## NbSn2 in Fddd
DFT-LDA results
calculated band gap: 0.00 eV
measured: band gap = 0 eV (a metal, no gap)

## wurtzite InP in P63mc, (10-10) surface, 3.6 Å film
DFT-LDA results
calculated band gap: 1.87 eV
measured: InP (P63mc): band gap = 1.42 eV (nanostructure, 300 K, photoluminescence)